{"compound": "Sr2ScNbO6", "space_group": "P4/mmm", "method": "HSE", "calculated minimum direct energy gap [eV]": 2.132}
{"compound": "LiCdF3", "space_group": "Pm-3m", "method": "HSE06@PBE", "calculated minimum direct energy gap [eV]": 6.371}
{"compound": "InSbSe3", "space_group": "R3m", "system": "+1.5% biaxial strain in the (0001) plane", "method": "r²SCAN+D3(BJ)", "calculated minimum direct energy gap [eV]": 0.767, "measured": "unstrained InSbSe3 (Pnma): band gap = 0.92 eV (optical measurement)"}
{"compound": "hexagonal cadmium(II) telluride", "system": "+1% (0001) biaxial strain, out-of-plane dimension fixed", "method": "PBE0@PBE", "calculated minimum direct energy gap [eV]": 2.149, "measured": "CdTe (hexagonal, P63mc): optical gap = 1.41 eV (SILAR-grown polycrystalline film, 272 nm thick, grain size about 22 nm)"}
{"compound": "Mg2TiSiO6", "space_group": "R3", "system": "+3% axial strain in the [0001] direction", "method": "WC", "calculated minimum direct energy gap [eV]": 3.385}
{"compound": "Li2HgI4", "space_group": "I-4", "method": "PBE0@PBE", "calculated minimum direct energy gap [eV]": 3.772}
{"compound": "Mg4CdZnAs4", "space_group": "Pm", "system": "-0.5% biaxial strain parallel to (100)", "method": "GGA-PBEsol", "calculated minimum direct energy gap [eV]": 0.479}
{"compound": "SrIn2As2", "space_group": "P6_3/mmc", "system": "-1.2% axial strain in the [11-20] direction", "method": "HSE", "calculated minimum direct energy gap [eV]": 0.289}
{"compound": "MgIn2Te4 (magnesium indium telluride)", "space_group": "I-4", "system": "at the lattice parameters of CdIn2Te4", "method": "HSE", "calculated minimum direct energy gap [eV]": 1.894}
{"compound": "zinc-blende indium(III) phosphide", "system": "-1% axial strain in the [110] direction", "method": "LDA", "calculated minimum direct energy gap [eV]": 0.187, "measured": "unstrained InP (cubic (-43m), F-43m): band gap = 1.35 eV"}
{"compound": "Zn4Se3Te", "space_group": "Cm", "method": "r²SCAN", "calculated minimum direct energy gap [eV]": 1.305}
{"compound": "GaAl3N4", "space_group": "P-43m", "method": "PBEsol+D3(BJ)", "calculated minimum direct energy gap [eV]": 3.348, "measured": "Al0.75Ga0.25N (alloy, wurtzite, P63mc): band gap = 5.25 eV (film, 300 K, deep-UV photoluminescence)"}
{"compound": "GeO2 (germanium oxide)", "space_group": "P6_422", "method": "HSE06@PBE", "calculated minimum direct energy gap [eV]": 5.252, "measured": "GeO2 (rutile, P42/mnm): band gap = 4.6 eV"}
{"compound": "Pb2SnTiO6", "space_group": "P4mm", "method": "PBE+U", "calculated minimum direct energy gap [eV]": 1.922}
{"compound": "GaP (gallium(III) phosphide)", "space_group": "R-3m", "method": "LDA", "calculated minimum direct energy gap [eV]": 1.108, "measured": "GaP (zincblende, F-43m): smallest direct gap = 2.8 eV (Γ15v to Γ1c)"}
{"compound": "LaScO3", "space_group": "P3m1", "method": "GW (G0W0@PBE)", "calculated minimum direct energy gap [eV]": 5.330, "measured": "LaScO3 (Pnma): band gap = 6.0 eV (onset of optical conductivity)"}
{"compound": "rhombohedral barium titanium oxide", "system": "-0.8% biaxial strain parallel to (0001)", "method": "GW (G0W0@PBE)", "calculated minimum direct energy gap [eV]": 4.559, "measured": "unstrained BaTiO3 (tetragonal, P4mm): smallest direct gap = 3.05 eV (single crystal, 298 K, from k^2 extrapolation, optical absorption edge)"}
{"compound": "InGaSSe", "space_group": "P-6m2", "method": "HSE", "calculated minimum direct energy gap [eV]": 1.617}
{"compound": "YGa2AlN4", "space_group": "P-42m", "method": "optB88-vdW", "calculated minimum direct energy gap [eV]": 2.255}
{"compound": "SnMgO2", "system": "sheet, -3% uniaxial strain along a shortest lattice vector", "method": "optB88-vdW", "calculated minimum direct energy gap [eV]": 2.930}
{"compound": "Ge2N2O", "space_group": "Imm2", "system": "+3% uniaxial deformation along [010], cell otherwise fixed", "method": "HSE06@PBE", "calculated minimum direct energy gap [eV]": 3.799}
{"compound": "AlPS2Te2", "space_group": "C2", "method": "GW (G0W0@PBE)", "calculated minimum direct energy gap [eV]": 1.406}
{"compound": "Cu2GaAlO4", "space_group": "C2/m", "method": "MS2", "calculated minimum direct energy gap [eV]": 1.503}
{"compound": "Ta3NbO10", "space_group": "Pm", "method": "GGA-PBE", "calculated minimum direct energy gap [eV]": 2.793}